Simulation summary

1. orthorhombic TiHfSe₄ in Imma: DFT (PBE) (remark: without LO-TO splitting) top zone-centre optical mode 268 1/cm
2. TiBr₂, 2D sheet, +2.4% uniaxial strain along a shortest lattice vector: r2SCAN meta-GGA (remark: doubtful: the gap is so narrow that the bands may be inverted) conduction-band effective mass 1.78 m_e
3. SrRuO3 in Pm-3m, at 10 GPa: r2SCAN meta-GGA N(E) within ~0.2 eV of E_F 0.220 states/eV per atom, spin polarisation of the electronic states near the Fermi level -65.23 %, max. atomic spin moment m_s 1.420 μB; vs measured: SrRuO3 (perovskite, Pnma) at ambient pressure: ordered moment = 1.4 μB (for Ru, neutron diffraction)
4. HfPtS₂Te₂, 2D sheet, +3% uniaxial strain in its plane, at right angles to a shortest lattice vector: DFT (PBEsol) (remark: doubtful) N(E) within ~0.2 eV of E_F 0.233 states/eV per atom
5. SrHf5 in P2/m, +0.75% uniaxial strain along [010]: r2SCAN meta-GGA cell volume per atom 25.3 Å³/atom
6. orthorhombic TaNb₃N₄ in Pmm2: PET-OMAD-S (machine-learned potential) bulk modulus B 300 GPa
7. PtPd3CuAl3 in P4mm: SevenNet-0 (machine-learned potential) (remark: doubtful: it relaxed to a cell whose proportions differ from the given one's by over 8%) cell volume per atom 14.4 Å³/atom
8. D022 VNi₃ in I4/mmm: DFT (PBEsol) cell volume per atom 10.8 Å³/atom; vs measured: volume = 11.31 Å³/atom (diffraction)
9. trigonal GaAl₂N₃ in P3m1, -3% biaxial strain in the (0001) plane, other dimensions held: DFT-LDA harmonic mean of the directional hole effective masses 0.694 m_e
10. beta-PtAl: DFT (PBE) (remark: without LO-TO splitting) top zone-centre optical mode 211 1/cm
11. wurtzite CdSe: MACE-MPA-0 (machine-learned potential) G_H 13.09 GPa, Young's modulus (Voigt–Reuss–Hill average) 35.34 GPa, c11 57.36 GPa, c12 33.33 GPa, c13 25.84 GPa, c33 68.60 GPa; vs measured: shear modulus = 15.3 GPa, Young's modulus = 42.17 GPa (polycrystal, 295 K, from pulse-echo speeds of sound), C11 = 74.1 GPa (hexagonal, single crystal, 298 K), C12 = 46.1 GPa (wurtzite), C13 = 38.9 GPa, C33 = 84.51 GPa (wurtzite, single crystal, 298 K, adiabatic)
12. tetragonal ThFe₄Al₈ in I4/mmm: DFT (PBEsol) shear sound speed (polycrystalline) 3.991 km/s, Debye characteristic temperature from elastic data 538.4 K
13. orthorhombic NiSn₄ in Ccce: SCAN (remark: doubtful: it includes the strain energy of another functional's geometry) heat of formation -0.04 eV atom⁻¹
14. δ-MoN in P63mc, +6.75% shear strain between [0001] and [1-100]: DFT (PBEsol) (remark: doubtful: the cells may differ in a second way, such as a distortion that only some of them made, so their differences needn't come from the stated change) average nearest-neighbor distance ⟨d_NN⟩ 2.096 Å, minimum first-shell distance around Mo 2.086 Å, longest Mo–neighbour distance in the first coordination sphere 2.248 Å
15. tetragonal NdSb in I4/mmm: r2SCAN meta-GGA calculated electronic band gap 0.21 eV
16. Sn₂CO₂, 2D sheet, +3% biaxial strain in its plane: DFT (PBEsol) (remark: without LO-TO splitting) top zone-centre optical mode 641 1/cm
17. orthorhombic TiPdSi₂ in Pmc2₁, -1% biaxial strain in the (100) plane: DFT (PBEsol) longest Pd–neighbour distance in the first coordination sphere 2.710 Å, out-of-plane strain normal to (100) 1.257 %
18. trigonal In₃P₂As in P3m1, -1.5% biaxial strain in the (0001) plane: SCAN calculated lowest direct bandgap 0.547 eV
19. hexagonal LuNi₅ in P6/mmm, +1.2% biaxial strain in the (11-20) plane: WC N(E) within ~0.2 eV of E_F 1.007 states/eV per atom, spin polarisation of the electronic states near the Fermi level -28.04 %, max. atomic spin moment m_s 0.353 μB
20. trigonal GaAlBi₂ in P3m1: SCAN N(E) within ~0.2 eV of E_F 0.033 states/eV per atom
21. tetragonal Ni₆SbSe₂ in I4mm, on the lattice of Ni6SbTe2: WC calculated electronic band gap 0.00 eV
22. orthorhombic ZrTiO₄ in Cmmm, +1.6% biaxial strain in the (100) plane: DFT-LDA calculated electronic band gap 2.05 eV; vs measured: unstrained ZrTiO4 (alloy, Pbcn): band gap = 3.65 eV (diffuse reflectance at room temperature)
23. tetragonal Ga₃As₂Bi in I4̄m2: DFT-LDA lowest optical-branch frequency at the BZ center (negative for an imaginary mode) 38.99 1/cm
24. rhombohedral Sb in R3̄m, -2% uniaxial strain along [11-20]: PET-OMAD-S (machine-learned potential) (remark: without LO-TO splitting) top zone-centre optical mode 137 1/cm; vs measured: unstrained Sb (A7 (Sb-I), R-3m): highest zone-centre phonon = 149.8 cm⁻¹ (300 K, Raman spectroscopy)